Simulation summary

Task: estimate the DFT (r2SCAN) result for Y8AgGe5 [I-4, #82].
Answer: K0 70 GPa

Q: What does DFT (r2SCAN) give for YMgAgZn [F-43m, #216]?
A: The unscreened Drude plasma frequency ħω_p is 5.04 eV, the energy of the lowest plasmon mode is 11.91 eV, the −ε′/ε″ (633 nm) is 0.52, the total solar absorptance of an opaque surface is 40 %, the luminous transmittance of a 10 nm thick film is 49 % and the mean imaginary dielectric constant ε₂ due to interband transitions at wavelengths of 800 to 2500 nm is 31.

Q: What does DFT (r2SCAN) give for Ba2Ni2Sn2N [C2/m, #12]?
A: The unscreened Drude plasma frequency ħω_p is 3.10 eV, the minimum unscreened plasma energy over polarizations is 1.78 eV, the energy of the lowest plasmon mode is 11.28 eV, the total solar absorptance of an opaque surface is 50 %, the luminous transmittance of a 10 nm thick film is 43 % and the width of the hyperbolic region is 0.10 eV.

Task: estimate the DFT (r2SCAN) result for Mg2IrIn [I-4m2, #119].
Answer: N(EF) 0.34 per eV per atom

Q: What does DFT (r2SCAN) give for Lu5Ir3 [P63/mcm, #193]?
A: The formation enthalpy is -0.9 eV per atom.

Task: estimate the DFT (r2SCAN) result for Zn4Ga5Al2 [C2/m, #12].
Answer: theoretical Eg 0.0 eV

Q: What does r²SCAN+rVV10 give for Tl3SmBi2Se6 [C2/m]?
A: The nearest-neighbour bond length d(Sm–Se) is 2.93 angstrom, the nearest-neighbour bond length d(Bi–Se) is 2.94 angstrom and the nearest-neighbour bond length d(Tl–Se) is 3.26 angstrom.

Task: estimate the DFT (r2SCAN) result for Ba3Ag3In8 [Immm, #71].
Answer: modulus of rigidity 23.4 GPa, Young's modulus 59.2 GPa, Poisson ratio 0.26, density 7.04 g cm⁻³, bulk modulus 41.6 GPa and universal elastic anisotropy index 0.69

Experiment gives PtTl2 (I4/mcm) a volume of 21.58 Å³/atom (diffraction).
Task: estimate the DFT (r2SCAN) result for PtTl2 [I4/mcm, #140].
Answer: volume per atom 23 A^3/atom

Q: What does DFT (r2SCAN) give for Nb2Mo4Si5 [Ibam, #72]?
A: The real part of the dielectric function at 633 nm is 4.5 and the imaginary part of the dielectric constant at a wavelength of 633 nm is 22.

Task: estimate the r²SCAN+rVV10 result for Cr2AsTe6 [P-31m, #162].
Answer: Drude plasma energy ħΩ_p 2.60 eV, square root of the mean-square Fermi velocity 4.23 ×10⁵ m/s, electrical resistivity times electron MFP 32.6 ×10⁻¹⁶ Ω m², smallest principal plasma frequency 2.46 eV, largest intraband plasma frequency 2.85 eV and ρ × λ (best axis) 27.6 ×10⁻¹⁶ Ω m²

Q: What does hybrid DFT (HSE06) give for NbCo5 [F-43m, #216]?
A: The theoretical Eg is 0.0 eV.